| formula | symmetry | case | functional | remark | result | experiment |
|---|---|---|---|---|---|---|
| Sc3Pd2Zn3 | P-62m | (10-10) surface, 17.9 Å film | HSE06 | - | work function 3.29 eV | - |
| Co2P2O7 (cobalt pyrophosphate) | P2_1/c | (010) face, 14.5 Å slab | r2SCAN | not the ground state | electron affinity 4.73 eV | - |
| ZrTiO4 (zirconium titanate) | C2/m | - | SevenNet-l3i5+D3(BJ) (machine-learned potential) | - | E_form -3.16 eV per atom | ZrTiO4 (alloy, Pbcn): formation enthalpy = -2024 kJ/mol (298.15 K, oxide-melt solution calorimetry) |
| CaAuP (calcium gold phosphide) | P6_3/mmc | (11-20) face, 6.3 Å slab | PET-MAD-S 1.6 (machine-learned potential) | - | γ_surf 0.96 J m⁻² | - |
| Sn2Pt3S3Se7 | P3m1 | neutral Pt interstitial, 45-atom cell, from the pure elements | mBEEF | doubtful: it includes the strain energy of another functional's geometry | ΔEf 1.26 eV | - |
| Ta2C (tantalum hemicarbide) | Pnma | - | r2SCAN | - | density 15.02 g cm⁻³; mean nearest-neighbour distance 2.172 angstrom; a 10.91 angstrom; lattice parameter b 3.071 angstrom; c-axis lattice parameter 4.934 angstrom; mean Ta–neighbor distance (3 nearest neighbors) 2.186 angstrom | Ta2C (P-3m1): density = 14.9 g/cm³ (X-ray density) |
| (010) Mg2Zn2S3Te surface | Cm | 8.0 Å slab | HSE06 | - | VBM depth below vacuum 6.59 eV | - |
| V2S3 (vanadium(III) sulfide) | R-3c | (11-20) face, 8.4 Å slab | r2SCAN | doubtful: the cells may be in different spin or electronic states, so their differences needn't come from the stated change | γ_surf 0.27 J m⁻² | - |
| Ga2Al5Sb7 (gallium aluminum antimonide) | R3m | - | r²SCAN+rVV10 | doubtful: it includes the strain energy of another functional's geometry | E_form -0.23 eV per atom | - |
| (010) intermetallic Ca2NiCuSn4 surface | Amm2 | 8.7 Å slab | r2SCAN | - | DOS near EF (about ±0.2 eV) 0.472 states/eV per atom | - |
| LaPd2Ga | R-3m | (11-20) surface, 6.6 Å film | PBEsol | - | γ_surf 1.25 J m⁻² | - |
| Sn3ZnO4 (tin zinc oxide) | Amm2 | sheet, 3 layers thick | HSE06+D3 | - | calculated band gap 1.72 eV | - |
| Au3In3BiSb2 (gold indium bismuth antimonide) | P3m1 | Pt_Au defect (next to 4 In and 4 Sb), 1 in every 12 substituted | HSE06 | doubtful | substitution energy -1.26 eV | - |
| Cs2CaI4 (cesium calcium iodide) | I4/mmm | Se_I defect (2-fold site), 1 in every 20 substituted | HSE06 | - | total spin magnetic moment of the cell 1 μB; maximum site-projected spin moment 0.515 μB | - |
| YZn2Ge2 (yttrium zinc germanide) | Cmcm | (001) face, 7.9 Å slab | HSE06 | - | work function 3.94 eV | - |
| HfTa3Si2 (hafnium tantalum silicide) | Fmm2 | - | SCAN | - | calculated band gap 0.00 eV | - |
| intermetallic V2W | Fd-3m | Cr_V defect, 1 in every 16 substituted | r2SCAN | - | a 6.949 angstrom; average nearest-neighbor distance at the 6-coordinate dopant site 2.425 angstrom; atomic volume change ΔΩ/Ω0 -0.547 % | - |
| La6RhTe2 (lanthanum rhodium telluride) | P-62m | - | PET-OMat-S (machine-learned potential) | - | E_form -0.88 eV per atom | - |
| MgCdZn2O4 | P2/m | In substituting for Cd, 1 in 4 | vdW-DF-cx | - | calculated widest gap in the density of states around EF 0.550 eV; calculated E_gap (HOMO-LUMO) 0.000 eV | - |
| Na2PtS2 (sodium platinum sulfide) | Immm | (010) face, 6.6 Å slab | r2SCAN | - | γ_surf 0.36 J m⁻² | - |
| GaAl3P3As | Cm | V_Al^{0} defect (next to 1 As and 3 P), vs. pure elements, 32 atoms/cell | PBEsol | - | ΔEf 4.83 eV | - |
| SrScSb (strontium scandium antimonide) | P4/nmm | - | PBEsol | - | a 4.522 angstrom; c-axis lattice parameter 8.544 angstrom | - |
| Ca2Ir3PtSi4 (calcium iridium platinum silicide) | C222 | Fe_Ir defect (4-fold site), 1 in every 9 substituted | r2SCAN | - | substitution energy 1.70 eV | - |
| GeS (germanium monosulfide) | P3m1 | sheet, 2 layers thick | EV93 | doubtful | electron affinity 4.47 eV | GeS (Pnma): electron affinity = 4.11 eV (photoemission ionisation energy minus band gap) |
| Hf2ZrTiN4 | P4mm | C substituting for N (next to 1 Hf, 1 Ti and 4 Zr), 1 in 16 | PET-OMat-S (machine-learned potential) | - | substitution energy 1.50 eV | - |
| intermetallic AgRh3Ni3Pt2 | Cm | - | MS-B86bl | - | DOS near EF (about ±0.4 eV) 1.253 states/eV per atom; spin polarization around the Fermi energy -18.47 %; maximum site-projected spin moment 0.895 μB | - |
| Ni24CrGe11 (nickel chromium germanide) | P-62m | - | LDA | - | DOS near EF (about ±0.4 eV) 0.663 states/eV per atom; spin polarization around the Fermi energy 12.43 %; maximum site-projected spin moment 2.378 μB | - |
| Al2O3 | Cm | neutral O vacancy (2-fold site), 30-atom cell, O-rich | r2SCAN | - | ΔEf 6.03 eV | - |
| CaPb2O2Cl2 | - | sheet | HSE06 | - | VBM depth below vacuum 6.83 eV | - |
| intermetallic Nb2MoZn | P4/mmm | Ti_Nb defect, 1 in every 16 substituted | r2SCAN | - | substitution energy -0.43 eV | - |
| Pt4Si (platinum silicide) | P4/nmm | H_i^{0} defect, supercell size: 40 atoms | r2SCAN | - | DOS near EF (about ±0.4 eV) 0.531 states/eV per atom | - |
| HfTiNi2Ge4 (hafnium titanium nickel germanide) | P4mm | Ti_i^{0} defect, supercell size: 32 atoms | optB88-vdW | - | DOS near EF (about ±0.4 eV) 0.652 states/eV per atom | - |